Simulation summary

r²SCAN run on BaPbF₄ (space group P4/mmm) finished: static k value = 54.9
HSE06 run on Nowotny–Juza LiMgAs finished: static k value = 11.6
r2SCAN+rVV10 run on Li₂CuAs (space group F4̄3m) finished: static k value = 21.8
r2SCAN+rVV10 run on spinel Y₂CdSe₄ finished: static k value = 13.5
r²SCAN run on Ac₂Zr₃O₉ (space group P3̄c1) finished: static k value = 46.0
PBEsol run on Th2(CN2)N2 (space group Cmce) finished: static k value = 24.2
r2SCAN+D4 run on BiThO₂(IO₄) (space group Pc) finished: static k value = 41.8
r²SCAN run on Na₃AsS₄ (space group P4̄2₁c) finished: static k value = 10.3
r²SCAN run on HfZrO₄ (space group P4̄m2) finished: static k value = 74.9; vs experimental value: Hf0.5Zr0.5O2 (orthorhombic Pca2_1 (ferroelectric), Pca21): static permittivity 32 (film, 10 nm, 300 K, capacitance-electric field measurement)
r²SCAN run on NaSr₃BiO₆ (space group R3̄c) finished: static k value = 13.3
PBEsol run on Na₂CO₃ (space group Cc) finished: static k value = 7.0; vs experimental value: Na2CO3 (C2/m): static permittivity 8.75 (291 K, at 200 kHz)
r2SCAN+rVV10 run on HfSeS (space group P3m1) finished: static k value = 27.7; vs experimental value: HfSeS (CdI2 type, P-3m1): static permittivity 37 (in the basal plane, 298 K, from oscillator fit to reflectance, infrared reflectance)